Simulation summary

- Pt4S2SeTe5 in P3m1: rev-vdW-DF2 volumetric mass density 9.325 g/cm^3, mean nearest-neighbour distance 2.644 angstrom, a 3.746 angstrom, c lattice constant 22.88 angstrom, average distance from the Pt site to its 6 nearest neighbors 2.654 angstrom
- α-Mg3Sb2: MACE-MPA-0+D3(BJ) (machine-learned potential) atomic volume 26 Å³ per atom; vs experiment: volume 26.18 Å³/atom (diffraction)